Computed values

[SevenNet-0 (machine-learned potential)] trigonal CoMnNi in P3m1: G_Hill = 78.24 GPa, Hill-averaged Young's modulus = 209.4 GPa, C11 = 378.8 GPa, C12 = 179.5 GPa, C13 = 127.7 GPa, C33 = 326.4 GPa
[DFT-PBEsol] GaAlAsSb in P3m1, at 1 GPa: change in cell volume = -1.571 %
[DFT-PBE] orthorhombic TaSi in Cmmm, lattice fixed to that of ZrSi: calculated bandgap = 0.00 eV
[r2SCAN+rVV10] monoclinic PtNiGeSi in Pm (remark: doubtful: it includes the strain energy of another functional's geometry): formation energy per atom = -0.50 eV/atom
[revTPSS] K2TaNbS6 in Pmm2: near-Fermi-level density of states (DOS, window half-width ≈ 0.2 eV) = 0.127 states/eV per atom
[PET-OMat-S (machine-learned potential)] Ag4SbAs in P4mm, +1.5% uniaxial strain along [100]: V/N = 20.5 Å3/atom
[DFT-HSE06] rhombohedral CaFe₂TiO₆ in R3: calculated bandgap = 3.29 eV
[PET-OMat-S (machine-learned potential)] trigonal CoNi₅O₆ in P3̄m1, (0001) plane strained biaxially by +2.4%: strain energy Es = 10.30 meV atom⁻¹, mean biaxial stress (tension positive) = 7.338 GPa
[PET-OMat-S+D3(BJ) (machine-learned potential)] trigonal ordered GaP₀.₅As₀.₅ in P3m1: V/N = 21.5 Å3/atom
[vdW-DF-cx] TiCl4 in P2/c, on the lattice of HfCl4: hole eff. mass (directional harmonic avg.) = 3.045 mₑ
[rev-vdW-DF2] TiHfS2Se2 in P3m1: V/N = 21.8 Å3/atom
[PET-OMat-S (machine-learned potential)] PtAsF, free-standing 2D crystal, +3% in-plane uniaxial strain perpendicular to the shortest lattice vector, other dimensions fixed: lowest Γ-point phonon frequency excluding acoustic modes (imaginary reported as negative) = 153.1 cm-1
[MACE-MPA-0 (machine-learned potential)] tetragonal MnFePd₃Ni₃ in P4mm, (001) plane strained biaxially by -0.5%: strain energy Es = 0.343 meV atom⁻¹, mean biaxial stress (tension positive) = -0.863 GPa
[rev-vdW-DF2] ordered Sn₀.₅Ge₀.₅Se, free-standing 2D crystal, isotropic in-plane strain of +2.4%: calculated bandgap = 1.14 eV
[DFT-r2SCAN] OsSi in P63/mmc, started as wurtzite (remark: doubtful: it includes the strain energy of another functional's geometry): relative energy E_rel (reference: P213 structure) = 798.9 meV atom⁻¹
[TPSS] tetragonal SiC₃ in P4̄m2, (001) plane strained biaxially by +1.5%: V/N = 8.3 Å3/atom
[DFT-PBEsol] Hf2Mo2N3 in R3m: near-Fermi-level density of states (DOS, window half-width ≈ 0.2 eV) = 0.561 states/eV per atom
[HSE06@PBE] monoclinic ordered Ge₀.₅Si₀.₅O₂ in P2/c, (001) in-plane biaxial strain of +2%, no out-of-plane cell relaxation: calculated Eg^dir = 4.196 eV
[revPBE] monoclinic ordered Ge₁.₅Si₁.₅N₄ in Pm, 4 GPa: calculated Eg^dir = 3.624 eV
[RPBE] monoclinic ordered Si₀.₅Ge₀.₅ in C2/c: formation energy per atom = 0.02 eV/atom
[HSE06@PBE] trigonal AlB₂P₃ in P3m1, +1% strain applied along the [0001] axis: calculated bandgap = 0.83 eV
[DFT-PBEsol] La2FeAlO6 in P4/mmm: lattice parameter a = 3.777 Å, c = 7.614 Å, ρ_calc = 6.981 g/cm^3, ⟨dNN⟩ = 2.041 Å
[DFT-PBEsol] AlN, (0001) plane strained biaxially by -0.75%: V/N = 10.4 Å3/atom [expt.: unstrained AlN (P63mc): volume = 10.43 Å³/atom (diffraction)]
[DFT-PBEsol] tetragonal MnAu₂ in I4/mmm, (001) plane strained biaxially by +1.5% (remark: doubtful): c = 8.536 Å, longest Mn–neighbour distance in the first coordination sphere = 2.886 Å [expt.: unstrained MnAu2 (I4/mmm): c = 8.759 Å (quoted experimental cell)]
[DFT (LDA)] InGaSb2 in Cm: energy relative to the Cm ordering with 39% unlike pairs = 8.024 meV atom⁻¹
[optB86b-vdW] PbTiO2S in Amm2, at 4 GPa: V/N = 15.1 Å3/atom
[GW (G0W0 from PBE)] rock-salt CaSe in Fm3̄m: calculated bandgap = 3.73 eV [expt.: band gap = 3.85 eV (NaCl structure, 2 K, indirect, X-Gamma)]
[DFT-PBE] monoclinic GeSiN₂O in Cm: lattice parameter a = 5.673 Å, b-axis length = 9.167 Å, c = 5.034 Å, ρ_calc = 3.672 g/cm^3, ⟨dNN⟩ = 1.721 Å, β (conventional cell) = 90.52 deg
[PET-OMat-S (machine-learned potential)] rhombohedral CSi₇ in R3m: V/N = 17.8 Å3/atom
[DFT-PBE] HfMoO5 in Pm, +3% uniaxial strain along [100], other dimensions held: ⟨dNN⟩ = 1.890 Å, minimum first-shell coordination distance d_min of O = 1.789 Å, longest O–neighbour distance in the first coordination sphere = 2.287 Å
[GFN1-xTB (tight binding)] orthorhombic Al₄P₂AsSb in Pmm2, -2% strain applied along the [010] axis: strain energy Es = 2.578 meV atom⁻¹, uniaxial stress (tension positive) = -1.867 GPa
[r2SCAN+rVV10] Zr2InS3 in P-3m1, at 0.5 GPa: near-Fermi-level density of states (DOS, window half-width ≈ 0.2 eV) = 0.445 states/eV per atom